{"compound": "Th2C", "space_group": "R-3m", "system": "(10-17) surface plane", "method": "r²SCAN+D4", "surface energy γ [J/m^2]": 1.13}
{"compound": "Hf5Si4", "space_group": "P41212", "method": "DFT-r2SCAN", "net magnetic moment μ [μB per atom]": 0.00}
{"compound": "Cd16Hg8Mg8TeSe31", "space_group": "Cm", "method": "HSEsol", "net magnetic moment μ [μB per atom]": 0.00}
{"compound": "HgNaGe", "space_group": "P21/c", "method": "DFT-r2SCAN", "ΔE_f [eV per atom]": -0.14}
{"compound": "BeCu", "space_group": "Pm-3m", "method": "r²SCAN, from the Fermi surface", "directionally averaged Drude plasma energy [eV]": 9.73}
{"compound": "NdTeSe2", "space_group": "Cmcm", "method": "optB86b-vdW", "remark": "4f moments left out", "net magnetic moment μ [μB per atom]": 0.00}
{"compound": "InPS4", "space_group": "I-4", "method": "QSGW with the vertex", "vertex-corrected QSGW band gap [eV]": 4.07, "minimum direct band gap from QSGW with vertex corrections [eV]": 4.28, "observed": "band gap = 3.44 eV"}
{"compound": "Ta2Mn2Mg2O9", "space_group": "P-3c1", "method": "DFT-r2SCAN", "bulk modulus K [GPa]": 162}
{"compound": "VBiPr2O8", "space_group": "I-4m2", "method": "DFT-r2SCAN", "density ρ [g cm⁻³]": 5.75, "energy above the convex hull of competing phases [meV/atom]": 100}
{"compound": "LiZr3In4", "space_group": "P4/mmm", "method": "r²SCAN+rVV10", "cell volume per atom [A^3/atom]": 20.7}
{"compound": "monoclinic HfO2", "space_group": "P21/c", "method": "HSE06 with spin-orbit coupling where it matters, averaged at 300 K, over all directions", "HSE06 mean hole effective mass m_h* [m₀]": 2.44}
{"compound": "Hf2Ti2N3", "space_group": "C2/m", "method": "DFT-PBEsol", "density ρ [g cm⁻³]": 9.93, "energy above the convex hull of competing phases [meV/atom]": 1, "electronic density of states at the Fermi level N(E_F) [per eV per atom]": 0.44}
{"compound": "Zr2Ge", "space_group": "I4/mcm", "method": "DFT (LDA)", "modulus of rigidity [GPa]": 90, "Young's modulus E [GPa]": 221}
{"compound": "LaCa2Ge4", "space_group": "Immm", "system": "(110) surface plane", "method": "DFT-r2SCAN", "electron work function [eV]": 3.37}
{"compound": "FeScGe", "space_group": "P-62m", "system": "double counting: fixed, kelvin: 600", "method": "r²SCAN+DMFT at 600 K with a fixed double counting, paramagnetic", "band gap of the paramagnetic state from DMFT [eV]": 0.0}
{"compound": "HgZn3O4", "space_group": "Pmn21", "system": "neutral Zn vacancy, Zn-rich", "method": "DFT-r2SCAN", "formation energy E_f [eV]": 5.66}